DFT results

With PBE+D3, we obtain for tetragonal MgHgS2 in P-4m2, #115 an elastic-constant Debye temperature TD of 198.4 K.
Calculations on D022 titanium trialuminide (at p = 3 GPa) with PBEsol yield an intrinsic resistivity at 300 K of 9 μΩ·cm. As measured, TiAl3 (I4/mmm) has a resistivity of 20 μΩ cm (film, approximate value).
Calculations on NaO3Br in R3m with SevenNet-0 (machine-learned potential) yield a V/N of 17 Å^3/atom. When NaO3Br (P213) is measured, the volume is 15.09 Å³/atom (diffraction).
With PBEsol, we obtain for tetragonal Al2ScInN4 in P4mm, #99 an elastic tensor component C33 of 347.3 GPa, an elastic tensor component C44 of 161.8 GPa, a Poisson's ratio (Voigt–Reuss–Hill average) of 0.223, a longitudinal acoustic velocity (polycrystalline average) of 8.525 km s⁻¹, an isotropic aggregate VS of 5.088 km s⁻¹ and an elastic-constant Debye temperature TD of 770.6 K.